Simulation summary

titanite-type CaSi<sub>2</sub>O<sub>5</sub>
functional: vdW-DF2
cell length a: 6.490 Å
lattice parameter b: 8.573 Å
unit cell dimension c: 6.671 Å
β angle: 113.41 °
measured: a = 6.342 Å (single crystal, single-crystal X-ray diffraction at room pressure, on the paper's own axes)

tetragonal BiOCl
functional: r2SCANh
remark: the highest polar mode's
ω<sub>TO</sub>(Γ): 498 1/cm

anti-ReO3 Cu<sub>3</sub>N, on the r2SCAN structure
functional: B3LYP
calculated direct gap E<sub>g</sub>^dir: 2.15 eV
measured: Cu3N (Pm-3m): smallest direct gap = 2.21 eV (film, deposited in pure N2 at 3.5 Pa, Tauc plot)

monazite CePO<sub>4</sub>
functional: RPBE, Reuss's bound, as under hydrostatic pressure
bulk elastic modulus: 79 GPa
measured: bulk modulus = 121 GPa (polycrystal)

KB3O5 (P21/c)
functional: HSE
calculated direct gap E<sub>g</sub>^dir: 6.92 eV

Cs2HgSn3S8 (P212121)
functional: PBE+D3
volume per atom: 30.2 Å³ per atom
measured: volume = 30.25 Å³/atom (293 K, diffraction)

alpha-TiPt
functional: MACE-MPA-0 (a learned potential that was trained on PBE), at its own relaxed structure and not DFT's
volume per atom: 15.6 Å³ per atom
measured: TiPt (Pm-3m): volume = 16.26 Å³/atom (diffraction)

hexagonal PtSn
functional: MACE-MPA-0 (a learned potential that was trained on PBE), at its own relaxed structure and not DFT's
volume per atom: 20.9 Å³ per atom
measured: volume = 19.78 Å³/atom (diffraction)